Simulation summary

Task: estimate the WC result for Ba4BiAs (Cmcm) (+2.25% biaxial strain in the (100) plane).
Answer: V/N 40.7 Å^3/atom

Task: estimate the PBE result for Sn2GeSi3N8 (Pm).
Answer: V/N 12.8 Å^3/atom

Task: estimate the rigid-ion Morse (force field) result for rhombohedral CrAl₃O₆ (R3, #146).
Answer: V/N 8.7 Å^3/atom

Q: What does GFN1-xTB (tight binding) give for tetragonal Ag (I4/mmm, #139)?
A: The V/N is 19.1 Å^3/atom.
Experiment gives Ag (Fm-3m) a volume of 17.05 Å³/atom (293 K, diffraction).

Task: estimate the GFN1-xTB (tight binding) result for trigonal Pb₂Bi₂Se₅ (P3̄m1, #164) (biaxial ε∥ = -1%, (0001) plane).
Answer: V/N 25.7 Å^3/atom

Q: What does r2SCAN+D3(BJ) give for orthorhombic AuBiH₄ (Cmmm, #65)?
A: The V/N is 12.6 Å^3/atom.

Q: What does PBEsol give for ZrTiS4 (Cmmm)?
A: The V/N is 20.8 Å^3/atom.

Q: What does MACE-MPA-0 (machine-learned potential) give for gamma-CuTi-type TiAg (biaxial ε∥ = +1.6%, (110) plane)?
A: The V/N is 17.7 Å^3/atom.
Experiment gives unstrained TiAg (P4/mmm) a volume of 17.17 Å³/atom (diffraction).

Task: estimate the MACE-MPA-0 (machine-learned potential) result for TiTa2NbO8 (Immm) (at 2 GPa).
Answer: V/N 11.7 Å^3/atom

Task: estimate the PBE result for trigonal HgZnSe₂ (P3m1, #156).
Answer: V/N 27.0 Å^3/atom

Task: estimate the PET-OMat-S (machine-learned potential) result for AuCuSn8 (C222).
Answer: V/N 25.6 Å^3/atom

Task: estimate the PBEsol result for monoclinic RuCoNi₂Si₈ (Cm, #8) ([100] axis strained uniaxially by +2%).
Answer: V/N 13.3 Å^3/atom